Computed values

* α-silver antimony sulfide in #15, +1.5% uniaxial strain along [001]: r2SCAN meta-GGA lattice parameter a 12.73 Å, b 4.583 Å, lattice constant c 13.46 Å, density ρ 5.025 g/cm3, nearest-neighbor distance averaged over all atoms 2.457 Å, minimum first-shell coordination distance d_min of Ag 2.390 Å [measured: AgSbS2 (C2/c): a = 12.859, c = 13.227 Å (295 K, powder XRD, on the paper's own axes); unstrained AgSbS2 (miargyrite, C2/c): density = 5.25 g/cm³]
* Ti3Ru5RhAl3 in P4mm: DFT (PBE) formation energy from the elements -0.78 eV/atom
* cupric oxide in #131, -2% uniaxial strain along [110]: r2SCAN meta-GGA D(E) averaged from about 0.2 eV below to about 0.2 eV above EF 0.556 states/eV per atom, ⟨vF⟩ 2.944 10⁵ m/s, ΔE vs. the undeformed cell 0.264 meV atom⁻¹, applied uniaxial stress (σ > 0 for tension) -0.372 GPa
* ordered Mg0.5Zn0.5O in #156: vdW-DF-cx mean atomic volume 12.2 Å3/atom
* silicon carbide in #25: DFT-LDA mean atomic volume 13.0 Å3/atom [measured: SiC (R3m): volume = 10.33 Å³/atom (diffraction)]
* ScInGa2O6 in #156, at 2 GPa: GW (G0W0@PBE) computed E_gap 3.45 eV
* FeCoNi2 in #8: MEAM (force field) polycrystalline shear modulus in the Voigt-Reuss-Hill approximation 78.84 GPa, isotropic Young's modulus in the Voigt–Reuss–Hill (VRH) scheme 208.5 GPa, Hill-averaged Poisson ratio 0.322, vL (polycrystal) 5.928 km s⁻¹, transverse elastic wave velocity in the polycrystal 3.036 km s⁻¹, elastic Debye temperature θD 451.6 K
* Ca3Ga in Fm-3m: r2SCAN meta-GGA formation energy from the elements -0.12 eV/atom